| Formula | Symmetry | Case | Functional | Remark | Result | observed |
|---|---|---|---|---|---|---|
| CaV2O6 | C2/m | (010) surface, 5.5 Å film | PET-MAD-S 1.6 (machine-learned potential) | - | surface energy γ 0.41 J m-2 | - |
| beta-AlGaO3 | - | (100) surface, 5.9 Å thick film | SevenNet-0 (machine-learned potential) | - | surface energy γ 0.40 J m-2 | - |
| ordered GeS0.5Te0.5 | #8 | neutral vacant sulfur site, vs. pure elements, 36 atoms/cell | PBE | doubtful: it includes the strain energy of another functional's geometry | energy of formation 1.67 eV | - |
| ordered Hf0.5Zr0.5O2 | #14 | (001) surface, 5.3 Å thick film | HSE06@PBE | - | E_vac − E_VBM 7.91 eV | - |
| In4AlP5 | I-4 | (100) surface, 18.5 Å film | PET-OMAD-S (machine-learned potential) | - | surface energy γ 0.99 J m-2 | - |
| Hf2CO | #166 | neutral vacant hafnium site, 28-atom host supercell | r2SCAN | - | DOS within ~0.4 eV of EF 0.235 states/eV per atom | - |
| Nb2TaCN2 | #44 | - | PBE | doubtful: it includes the strain energy of another functional's geometry | formation energy per atom -1.02 eV per atom | - |
| 2H-TaS2 | - | freestanding sheet, 1-layer | LDA | - | work function Φ 6.17 eV | TaS2 (P63/mmc): work function = 5.6 eV |